Simulation summary

crystal  space group  system  experiment  theory  result
thorium monophosphide (ThP)  P6₃/mmc  no spin  ThP (Fm-3m): volume = 24.69 Å³/atom (diffraction)  r2SCAN meta-GGA  volume per atom 26.1 Å^3/atom
SrZrN2  R-3m  -  -  HSE06 hybrid DFT  computed smallest direct band-gap energy Eg,dir 1.72 eV; ρ 5.95 g/cm3; energy relative to competing phases 11 meV atom⁻¹
Ge2Te3  P-31m  spin-orbit: if heavy  -  Eliashberg theory (on r²SCAN's linear response, with PBEsol's spin-orbit correction)  ξ0 (clean limit, r2SCAN + any SOC correction) 193 nm; λ × mean-squared phonon energy from r2SCAN (SOC correction included, if any) 80 meV²
thallium terbium fluoride (TlTbF₄)  P3m1  (022̄1) surface  -  r2SCAN meta-GGA  surface energy σ 0.39 J/m^2
sodium silver scandium sulfide (NaAg₃Sc₄S₈)  R3m  -  -  r2SCAN meta-GGA  K0 67 GPa
HfSi₂O₆  C2/c  -  -  r2SCAN meta-GGA  ρ 4.82 g/cm3; energy relative to competing phases 50 meV atom⁻¹; cohesive energy per atom 6.90 eV per atom
scandium titanium tantalum nitride (Sc₇Ti₂TaN₁₀)  C2/m  -  -  r²SCAN, for the best-conducting or the mean polarisation  lowest plasmon excitation energy (polarization-averaged or polarized along the best-conducting direction) 2.01 eV
niobium telluride (NbTe₃)  Cmcm  spin-orbit: if heavy  -  Eliashberg theory (on r²SCAN's linear response, with PBEsol's spin-orbit correction)  ξ0 (clean limit, r2SCAN + any SOC correction) 656 nm; λ × mean-squared phonon energy from r2SCAN (SOC correction included, if any) 99 meV²
lanthanum yttrium oxide (LaY₃O₆)  Ia3̄  window: 120 400  -  r2SCAN meta-GGA  Raman shift of the strongest line from 120 to 400 cm⁻¹ 360 cm-1; dS/dΩ of the strongest Raman line within 120–400 cm⁻¹ 172.9 10⁻⁹ per cm and steradian; combined scattering efficiency of all Raman peaks from 120 to 400 cm⁻¹ (longitudinal optical phonons omitted) 217.0 10⁻⁹ per cm and steradian; Raman area ratio A_peak/A_total (strongest peak within 120–400 cm⁻¹ over full spectrum) 64 %; frequency of the highest optical mode at q = 0 neglecting LO–TO splitting 572 cm-1
zircon-type lutetium orthophosphate  -  -  formation enthalpy = -1956 kJ/mol (powder, 298.15 K, oxide-melt solution calorimetry)  r2SCAN meta-GGA  formation energy per atom -3.26 eV per atom
zirconium tantalum niobium nitride (ZrTa₃NbN₆)  P6₃22  -  -  r²SCAN, with independent particles  k (film, λ = 248 nm) 1.56; thin-film refractive index (n) at λ = 248 nm 2.54
rubidium gold bromide (Rb₄Au₃Br)  Im3̄m  carriers: holes  -  full matrix elements in PBEsol, on HSE06's bands  μp (full-matrix-element calculation) 100 cm² V⁻¹ s⁻¹
YWB4  Pbam  gap: HSE06, wavelength: 285, thickness: 500  -  r2SCAN meta-GGA  computed EP at the smallest direct gap 0.30 eV
Ti₄MgGeN₄(101̄6)  P6₃/mmc  -  -  r2SCAN meta-GGA  surface energy σ 2.09 J/m^2
Rh2VO6  P42/mnm  -  -  r2SCAN meta-GGA  shear modulus G 97 GPa; Young's modulus (Y) 260 GPa
PtSbTe₃  R3̄m  -  -  r²SCAN+D4  formation energy per atom -0.20 eV per atom
palladium aluminate (PdAl₂O₄)  I4̄2d  -  -  HSE06 hybrid DFT  computed bandgap 2.83 eV
HfO2  Pnma  gap: HSE06, wavelength: 589, thickness: 500  HfO2 (phase not stated): refractive index = 1.95 (infrared)  r²SCAN with independent particles and HSE06's gap, at long wavelengths  long-wavelength refractive index (IPA) 1.92; static birefringence Δn (IPA) 0.162
Cu4Hg2Sn  Cmcm  -  -  a learned potential, quasi-harmonic to first order, on a structure that the potential relaxed and DFT didn't  direction-averaged linear CTE at 300 K (MLIP) 17.5 ×10⁻⁶ K⁻¹; mean Grüneisen constant at 300 K using a machine-learned force field 2.08; MLIP-predicted isochoric thermal pressure coefficient at 300 K 4.95 MPa/K; αa(300 K) from a machine-learned interatomic potential 14.7 ×10⁻⁶ K⁻¹; linear thermal expansivity parallel to b at T = 300 K (machine-learned force field) 17.8 ×10⁻⁶ K⁻¹; axial thermal expansivity (1/c)(dc/dT) at 300 K from an ML potential 19.9 ×10⁻⁶ K⁻¹
Tl₆TeO₁₂(213̄4)  R3̄  -  -  r2SCAN meta-GGA  surface energy σ 0.77 J/m^2
thallium bismuth selenide (TlBiSe₂)  R3̄m  (0001) surface  -  r²SCAN+rVV10  surface energy σ 0.34 J/m^2
hafnium vanadium oxide (HfV₃O₈)  Pca2₁  -  -  r²SCAN+U  K0 199 GPa
VTaLaNaO₆  Pc  -  -  r²SCAN+U  formation energy per atom -3.11 eV per atom
intermetallic YSc₂Al₉  Cmmm  -  -  r2SCAN meta-GGA  volume per atom 17.7 Å^3/atom